Simulation summary

iron gallium sulfide (FeGa2S4) (I-42m, tetragonal) by r2SCAN meta-GGA → V/N 21.0 Å³ per atom [measured: FeGa2S4 (P-3m1): volume 19.91 Å³/atom (diffraction)]
yttrium scandium tin nitride (YSc2SnN) (P4/mmm, tetragonal) by r2SCAN meta-GGA → E_f -1.23 eV per atom